1. orthorhombic PbVO3Cl [Pnma], based on the r²SCAN-rVV10 crystal structure: HISS calculated energy gap 3.63 eV [experiment: band gap = 2.25 eV (powder, diffuse reflectance)]
2. rhombohedral neodymium aluminate [R-3c]: r²SCANh formation energy -3.62 eV/atom [experiment: formation enthalpy = -1794.1 kJ/mol, or -3.7189 eV/atom (perovskite, 298 K)]
3. W5Si3-type pentavanadium trisilicide: PBE0 V/N 12.6 Å3/atom [experiment: volume = 13.21 Å³/atom (diffraction)]
4. B2 NiGa [Pm-3m]: BEEF-vdW formation energy -0.33 eV/atom [experiment: formation enthalpy = -89.81 kJ/mol (powder, 298 K, direct synthesis calorimetry)]
5. tetragonal C12A7 [I-4]: DFT (r2SCAN) unit-cell edge length a 12.002 Å, c-axis lattice parameter 11.903 Å
6. monoclinic Ca5(BO3)3F [Cm]: DFT (r2SCAN) formation energy -3.23 eV/atom
7. orthorhombic HfAu3 [Pmmn]: AM05 V/N 17.4 Å3/atom
8. B1 strontium telluride: revTPSS V/N 37.5 Å3/atom